Calculated properties

Gd1 S3 Sc1 [Pnma] by DFT-r2SCAN => V/N 21.6 A^3/atom [expt.: volume = 21.24 Å³/atom (diffraction)]
scheelite-type silver pertechnetate by HSE06, with r2SCAN's spin-orbit correction => calculated bandgap of the photodiode absorber 2.69 eV
Ba1 Bi2 O6 [P-31m] by r2SCAN's bands fitted to HSE06's (with spin-orbit coupling) => Eg used (HSE06+SOC) 2.87 eV
Al2 Fe5 Ga1 [I4/mmm], NM calculation by DFT-r2SCAN => ρ_calc 7.52 g/cm^3, cohesive energy 3.92 eV/atom, density of states at the Fermi level 1.753 per eV per atom